Simulation summary

Formula  Space group  Case  measured  Functional  Remark  Result
CrAgAl₂  P4mm, #99  -  -  DFT (r2SCAN)  -  largest atomic moment 3.18 μB; magnetisation 0.00 T; size of the spin polarisation at Fermi level 7 %; lead of parallel spins over the best other order -187 meV per magnetic atom
YH₂IO₆  P2₁/c, #14  -  -  r²SCAN+rVV10  -  volume 11.4 Å³/atom
YNb₃C₃  P4₂/mnm, #136  -  -  DFT (r2SCAN)  -  energy of formation -0.65 eV/atom
hcp Fe  -  -  Fe (Im-3m): saturation moment per atom = 2.22 μB (ground state)  DFT (r2SCAN)  -  net moment 2.77 μB/atom
CuCoO₂  Pca2₁, #29  -  -  r²SCAN+U  -  net moment per magnetic atom with spins free to turn 0.00 μB
Mg₁₂Cd₂Zn₄Ni₃O₂₁  Cm, #8  -  -  r²SCAN+U  -  bulk modulus 174 GPa
full-Heusler Co₂FeAl  -  -  -  DFT (r2SCAN)  -  volume 11.3 Å³/atom
YCoMnO₅  C2/c, #15  -  -  r²SCAN+U  -  volume 11.4 Å³/atom
Ag₂ZnSn  P4/mmm, #123  (103) slab  -  r²SCAN+rVV10  -  work function 4.39 eV
GaV₂O₆  Cm, #8  -  -  r²SCAN+U  -  density 3.97 g/cm³; energy above competing phases 79 meV/atom
TiZnSn6  P3  -  -  DFT (r2SCAN)  -  net moment 0.02 μB/atom
As₂TeSe₂  R3̄m, #166  (011̄8) slab  -  r²SCAN+D4  -  surface energy 0.29 J/m2
GdSI  Pmmn, #59  -  -  r²SCAN with spin-orbit coupling in second variation  -  orbital moment of the most magnetic atom in r2SCAN 0.017 μB
La₂NbO₅  I4/m, #87  -  -  DFT (r2SCAN)  -  net moment 0.00 μB/atom
AlRuVO₅  P2/c, #13  -  -  r²SCAN+U  -  density 5.65 g/cm³; energy above competing phases 26 meV/atom; states at Fermi level 0.11 per eV per atom
AlOsO4  I41md  -  -  DFT (r2SCAN)  -  computed band gap 0.10 eV
CuMgO2  C2/m  -  -  r²SCAN+U  with a gain too small to trust  twist of the spin spiral 306 ° per nm; period of the spin spiral 12 Å; angle from collinear of the spiral's nearest spins that turn 82 °
K2SnTe5  I4/mcm  -  -  DFT (r2SCAN)  -  shear modulus 11 GPa; Young's modulus 27 GPa
HgInTe₂  R3̄m, #166  -  -  r²SCAN+rVV10  -  bulk modulus 54 GPa
CuFe₂O₄  C2/m, #12  -  -  r²SCAN+U  -  bulk modulus 133 GPa
S  C2, #5  -  S (orthorhombic S8, Fddd): highest zone-centre phonon = 470 cm⁻¹ (powder, Raman)  r²SCAN+rVV10, harmonic  -  lowest optical phonon at Γ (negative if imaginary) by r2SCAN 62 cm⁻¹; highest phonon at Γ without the LO shift by r2SCAN 475 cm⁻¹; lowest phonon among the waves that double the cell (negative if imaginary) by r2SCAN -29 cm⁻¹; most imaginary phonon (negative, or 0 if there is none) by r2SCAN -29 cm⁻¹; top of the phonon spectrum by r2SCAN 480 cm⁻¹
Li8Mn3Ge4O15  Cm  -  -  hybrid DFT (HSE06)  -  computed band gap 2.67 eV
alpha-AlPO₄  -  -  AlPO4 (phase not stated): optical gap = 8.1 eV  DD-r²SCANH  -  computed band gap 10.55 eV
NiSc₂Ti₃N₆  C2/m, #12  double counting: fixed, bands: pbesol, kelvin: 600  -  PBEsol+DMFT at 600 K with a fixed double counting, paramagnetic  -  paramagnet's gap by DMFT 0.0 eV; mass enhancement by DMFT 4.67; electronic heat capacity coefficient γ by DMFT, per formula unit 97.5 mJ/(mol K²); paramagnet's largest lasting local moment along one axis by DMFT 0.75 μB; largest instantaneous local moment along one axis by DMFT 1.40 μB
Ca2SnSiTe6  P-1  -  -  DFT (r2SCAN)  -  energy of formation -0.83 eV/atom
LiAl₂O₄  Fd3̄m, #227  -  -  DFT (r2SCAN)  -  energy of formation -2.67 eV/atom
ordered Mg₀.₅Zn₀.₅Se  Pna2₁, #33  light: 405, lifetime: 1, gap: HSE06, bands: semilocal  -  a photovoltaic cell's simulation (drift-diffusion, with HSE06's gap and AMSET on r²SCAN's bands)  -  cell efficiency under the laser at 405 nm 65.5 %; open-circuit voltage under the laser at 405 nm 2.43 V; short-circuit current per watt under the laser at 405 nm 321 mA/W; fill factor under the laser at 405 nm 84 %
Sc2VN3  P63/mmc  -  -  DFT (r2SCAN)  -  computed band gap 0.30 eV
Hf₂Mo₂N  P3, #143  -  -  DFT (r2SCAN)  -  volume 15.5 Å³/atom
Cr₂RuSb₆  Pnnm, #58  -  -  r²SCAN+rVV10  -  energy of formation -0.14 eV/atom
LiRuO₃  R3c, #161  -  -  hybrid DFT (HSE06)  -  computed least direct gap 1.88 eV; density 5.42 g/cm³; energy above competing phases 35 meV/atom
NbV₂O₆  Pca2₁, #29  -  -  r²SCAN+U  -  energy of formation -2.70 eV/atom